1. WC-type zirconium monotelluride: DFT (PBE) volume per atom 24.3 A^3/atom; vs measured: volume 23.68 Å³/atom (diffraction)